According to r2SCAN, dhcp lanthanum has a formation energy of 0.0 eV per atom.
At the r2SCAN+rVV10 level, Sc4Bi3 (space group I-43d) shows a formation energy of -0.8 eV per atom.
According to r2SCAN, BePrN (space group Cmcm, #63) has a formation energy of -1.1 eV per atom.
According to r2SCAN, K2HoWO8P (space group Ibca, #73) has a formation energy of -2.8 eV per atom.
According to HSE06, cubic cadmium peroxide (space group Pa-3, #205) has a formation energy of -0.5 eV per atom.
At the r2SCAN+U level, Ni4SrO8 (space group R-3m, #166) shows a formation energy of -1.3 eV per atom.
According to r2SCANh, Ta16RhBa7O48 (space group P-31m, #162) has a formation energy of -3.2 eV per atom.
According to HSE06, T2-MgAl2C2 (space group P-3m1) has a formation energy of -0.1 eV per atom.
At the HSE06 level, BiScO4 (space group I41md) shows a formation energy of -2.0 eV per atom.
At the r2SCAN level, Ca4NaB3N6 (space group Im-3m, #229) shows a formation energy of -1.3 eV per atom.
At the r2SCAN+rVV10 level, ScTe2 (space group P-3m1) shows a formation energy of -1.0 eV per atom.
According to r2SCAN+rVV10, Al3Y5 (space group P6_3/mcm, #193) has a formation energy of -0.3 eV per atom.
At the r2SCAN level, AlCu5 (space group C2/m, #12) shows a formation energy of -0.1 eV per atom.
At the r2SCAN+rVV10 level, Bi2AsS (space group R-3m, #166) shows a formation energy of -0.1 eV per atom.
According to r2SCAN+rVV10, SiSe2 (silicon diselenide) (space group I-42d, #122) has a formation energy of -0.5 eV per atom. In the lab, SiSe2 (Ibam) shows a formation enthalpy of -180 kJ/mol (298 K, thermochemical tables).
According to r2SCAN, ZnSe (zinc(II) selenide) (space group Fm-3m, #225) has a formation energy of -0.5 eV per atom. In experiments on ZnSe (F-43m), the formation enthalpy is -160 kJ/mol (298 K, thermochemical tables).
At the r2SCAN level, chalcopyrite BeGeP2 (nonmagnetic calculation) shows a formation energy of -0.3 eV per atom.
According to r2SCAN+rVV10, CsSrH3 (space group Pm-3m) has a formation energy of -0.5 eV per atom.
According to r2SCAN, Li3Al4O8H (space group P1, #1) (nonmagnetic calculation) has a formation energy of -2.8 eV per atom.
At the r2SCAN+rVV10 level, Sc2BaO2 (space group I4/mmm, #139) shows a formation energy of -2.5 eV per atom.
According to r2SCAN, Na4AlTiGe2O8(PO4) (space group Cc) has a formation energy of -2.4 eV per atom.
At the r2SCAN+rVV10 level, spinel zinc indate (space group Fd-3m, #227) shows a formation energy of -1.8 eV per atom.
At the r2SCAN+rVV10 level, AlInO3 (space group P6_3/mmc, #194) shows a formation energy of -2.6 eV per atom.
According to r2SCAN, Ta3FeBi12O28 (space group P1, #1) has a formation energy of -1.7 eV per atom.